Simulation summary

Within r2SCAN meta-GGA, CoPd2(001) (space group #12) (5.9 Å film) (remark: doubtful: this method may have relaxed the cell to another structure than the given one) is found to have an E_surf of 1.34 J/m2.
Within BEEF-vdW, RhSiTa(001) (space group #62) (10.9 Å film) is found to have an electron work function of 4.39 eV.
A neutral vacant Se site (next to 3 Zr) in LiMn2Se6Zr (space group #164) (30-atom cell, from the pure elements) was studied in r2SCAN meta-GGA (remark: doubtful: it includes the strain energy of another functional's geometry), where its E_f equals 3.12 eV.
FeIn2S4(101) (space group #121) (4.9 Å film) was studied in HSE06 hybrid DFT (remark: doubtful: it includes the strain energy of another functional's geometry), where its E_surf equals 0.38 J/m2.
Br at the P position in chalcopyrite MgP2Si (1 in 32) was studied in r2SCAN meta-GGA (remark: doubtful: a label or description may not fit the structure that was computed), where its average bond length at the dopant site (2 nearest neighbors) equals 2.684 Å.
Within r2SCAN meta-GGA, O at the N position (site 2 of 4) in Ga7N4P3 (space group #8) (1 in 12) is found to have an a of 6.054 Å, a length of lattice vector b of 3.494 Å, a c-axis lattice parameter of 20.07 Å, an average bond length at the dopant site (4 nearest neighbors) of 2.146 Å and an atomic volume change ΔΩ/Ω_0 of 1.291 %.
Within r2SCAN meta-GGA, Cd at the Mn position (next to 4 Mn and 4 Si) in Mn3Si (space group #225) (1 in 24) (remark: doubtful: the run may have ended in a false, metastable or unconverged electronic or spin state) is found to have an average DOS within approximately ±0.4 eV of the Fermi level of 0.623 states/eV per atom, an electron spin polarization in an energy window around E_F of -6.04 %, a total spin moment m_s of the cell of 47.37 μB and a largest local magnetic moment (spin contribution) of 3.125 μB.
Within r²SCAN+rVV10, Co15FeTi16 (space group #225) is found to have an average DOS within approximately ±0.4 eV of the Fermi level of 0.599 states/eV per atom, an electron spin polarization in an energy window around E_F of 62.45 % and a largest local magnetic moment (spin contribution) of 1.428 μB.
Within r2SCAN meta-GGA, a neutral vacant Te site (3-fold site) in Al2Te3 (space group #109) (40-atom cell, Te-rich) is found to have an E_f of 2.91 eV.
Within OFR2, As2BaIrNi (space group #119) is found to have an average DOS within approximately ±0.4 eV of the Fermi level of 0.836 states/eV per atom.
BaBr2HgO2Pb(010) (space group #8) (4.1 Å film) was studied in r2SCAN meta-GGA, where its E_surf equals 0.31 J/m2.
A neutral vacant P site in a sheet of AuPS2 (32-atom cell) was studied in r2SCAN meta-GGA (remark: doubtful), where its ionization potential equals 5.66 eV.
Within PET-MAD-S 1.6 (machine-learned potential), AlHf5Pb2 (space group #140) is found to have a stiffness matrix element C44 of 42.46 GPa, a Poisson's ratio (Voigt–Reuss–Hill average) of 0.274, an aggregate compressional wave velocity V_P of 3.671 km/s, a polycrystalline shear wave velocity of 2.048 km/s and a Debye characteristic temperature from elastic data of 244.1 K.
Within vdW-DF, the neutral Te self-interstitial in Ga8S4SeTe3 (space group #1) (32-atom cell, from the pure elements) (remark: doubtful: it includes the strain energy of another functional's geometry) is found to have an E_f of 2.83 eV.
The (010) surface of Ca4AgCuN2 (space group Amm2) (3.5 Å film) was studied in optB88-vdW, where its calculated bandgap equals 0.39 eV.
SrNb2O6 (space group P-31m) was studied in MACE-MPA-0 (machine-learned potential), where its E_f equals -2.94 eV atom⁻¹.
Cd at the Ag position in Ag2BaSe4Si (space group #121) (25% Cd) was studied in r²SCAN+SOC, where its calculated largest energy gap near the Fermi level equals 0.308 eV and its calculated gap between the highest occupied and lowest unoccupied levels equals 0.000 eV. Measurements on undoped Ag2BaSe4Si (tetragonal, I-42m) find a band gap of 1.83 eV.
Within r2SCAN meta-GGA, a neutral vacant S site (site 2 of 2) in a sheet of Br2S2Zr (30-atom cell, from the pure elements) is found to have an E_f of 0.32 eV.
A neutral Ba-on-Cu antisite defect in Ba3Cu3Si2 (space group #166) (32-atom cell, from the pure elements) was studied in HSE06 hybrid DFT (remark: doubtful: it includes the strain energy of another functional's geometry), where its E_f equals 2.72 eV.
Within r2SCAN meta-GGA, P2YZr(10-10) (space group #166) (8.8 Å film) is found to have an electron work function of 3.86 eV.
A neutral Mg-on-Pt antisite defect (site 1 of 3) in AlMg4Pt5 (space group #123) (40-atom cell) was studied in r2SCAN meta-GGA, where its average DOS within approximately ±0.4 eV of the Fermi level equals 0.234 states/eV per atom.
Within DFT-LDA, AlLa2Mg(110) (space group #123) (8.0 Å film) (remark: doubtful: the cells may differ in a second way, such as a distortion that only some of them made, so their differences needn't come from the stated change) is found to have an electron work function of 3.43 eV.
Within HSE06 hybrid DFT, Fe5MnNi4(110) (space group #99) (5.2 Å film) is found to have an electron work function of 4.24 eV.
Within MACE-MPA-0 (machine-learned potential), O2Sn (space group #194) is found to have a V/N of 30.0 Å^3/atom. When O2Sn (P42/mnm) is measured, the volume is 11.97 Å³/atom (diffraction).